Simulation summary

When LiBaTeF in P4/nmm is calculated with HSE06, the enthalpy of formation is -2.50 eV atom⁻¹. When Al4CO4 (Cmc21) is measured, the volume is 12.46 Å³/atom (diffraction). We ran r²SCANh on Al4CO4 in P21 and found that its average volume per atom is 11.8 A^3/atom. We ran r²SCAN+U on CaFe2O4-type Co2CaO4 and found that its density is 5.64 g cm⁻³ and its decomposition energy (negative if stable) is 39 meV per atom. We ran r²SCAN on the hafnium vanadium germanide HfVGe in I4/mmm and found that its enthalpy of formation is -0.69 eV atom⁻¹. When NiNb2O6 in P42/mnm is calculated with r²SCAN+U+rVV10, the density is 5.59 g cm⁻³ and the decomposition energy (negative if stable) is 32 meV per atom. When the potassium strontium nitride KSr3N8 in P4/mmm is calculated with r²SCAN+rVV10, the calculated bandgap is 0.00 eV. We ran r²SCAN+rVV10 on BiNb2S4 in C2/m and found that its net magnetic moment μ is 0.00 μB/atom. We ran HSE06 on TlGeAsO6 in P321 and found that its calculated minimum vertical gap between the valence and conduction bands is 2.36 eV and its bandgap calculated with spin–orbit coupling (SOC) is 2.32 eV.